Calculated properties

Zn$_{6}$ScY (space group P4/mmm, no. 123) by PET-MAD-S 1.6 (machine-learned potential) => elastic tensor component C$_{44}$ 39.55 GPa, Poisson's ratio ν$_{H}$ in the Hill approximation 0.316, longitudinal acoustic velocity (polycrystalline average) 4.273 km s⁻¹, polycrystalline shear wave velocity 2.217 km s⁻¹, Debye temperature (elastic) 283.8 K
As2SSe2 (space group C2/m), at 0.5 GPa by r2SCAN+D3(BJ) => maximum distance from S to its first-shell neighbors 2.543 Å, volume change -2.196 %
SnAu$_{2}$Sb (space group P4/mmm, no. 123), uniaxial [110] strain of -1.6% by PBEsol+D3 => computed band gap 0.0 eV
AuAg3 (space group Pmm2) by SCAN+rVV10 => average volume per atom 17 Å3/atom
SbAlPAs (space group Pmm2, no. 25) by DFT-LDA (remark: doubtful: it includes the strain energy of another functional's geometry) => heat of formation 0.0 eV/atom
Ni$_{6}$FeZr (space group P4/mmm, no. 123) by DFT (PBEsol) => heat of formation -0.2 eV/atom
Bi$_{2}$Eu$_{2}$Yb$_{2}$O (space group I4/mmm, no. 139), (001)-plane biaxial strain: +4.5% by DFT (PBEsol) => average volume per atom 27 Å3/atom
Y4CNS2 (space group P2/m) by DFT (r2SCAN) => average volume per atom 18 Å3/atom
BiFeO3 (space group P4mm), +3% uniaxial strain along [100], other dimensions held by hybrid DFT (HSE06) => computed band gap 2.8 eV
gold trichloride (AuCl$_{3}$) (space group P2$_{1}$/c, no. 14), pressure: 4 GPa by HSE06+D3 => average volume per atom 23 Å3/atom [observed: AuCl3 (P21/c) at ambient pressure: volume 26.81 Å³/atom (diffraction)]
Zn$_{3}$Se$_{2}$S (space group Pm, no. 6) by DFT (PBEsol) => electron effective mass 0.12 m₀
Pd3Al (space group P63/mmc) by MACE-MPA-0 (machine-learned potential) => bulk modulus B$_{0}$ 154 GPa
HRhS$_{2}$ (space group Pmn2$_{1}$, no. 31) by revPBE0 => computed minimum vertical band gap 2.345 eV, median of the optical transition energies 4.825 eV
B2 RuV, pressure: 8 GPa by HISS => computed band gap 0.0 eV [observed: RuV (CsCl type, Pm-3m) at ambient pressure: band gap 0 eV (a metal, no gap)]
HgMnTe$_{2}$ (space group R-3m, no. 166), ↑↑↓↓ by DFT (r2SCAN) => electronic density of states near the Fermi level (within about 0.4 eV) 0.506 states/eV per atom, maximum site-projected spin moment 3.800 μB
rhombohedral perovskite AlBiO$_{3}$, (11-20)-plane biaxial strain: -1% by hybrid DFT (HSE06) => average volume per atom 11 Å3/atom
Mg3Cd4Se7 (space group R3m) by hybrid DFT (HSE06) => average volume per atom 28 Å3/atom
Au3NbTe4 (space group Imm2) by hybrid DFT (HSE06) => computed band gap 0.0 eV
aluminium sulphide (Al$_{2}$S$_{3}$) (space group C2/c, no. 15) by PET-OMat-S (machine-learned potential) => average volume per atom 18 Å3/atom
magnesium metasilicate (MgSiO$_{3}$) (space group P2$_{1}$/c, no. 14), (100)-plane biaxial strain: +2% by DFT (PBEsol) (remark: doubtful) => reciprocal of the direction-averaged inverse hole effective mass 6.040 m₀
Bi$_{2}$FeO$_{6}$ (space group Pnnm, no. 58) by DFT (r2SCAN) => maximum distance from Bi to its first-shell neighbors 2.293 Å
BiIn$_{2}$IrO$_{8}$ (space group Cmmm, no. 65), (001)-plane biaxial strain: +1.6% by DFT (PBEsol) => average volume per atom 13 Å3/atom
Al$_{4}$BaO$_{7}$ (space group C2/c, no. 15) by DD-r2SCANH => computed band gap 7.4 eV
lanthanum bismuthide (LaBi) (space group P4/mmm, no. 123) by DFT (PBEsol) (remark: doubtful) => mean carrier speed at the Fermi energy 3.710 10⁵ m/s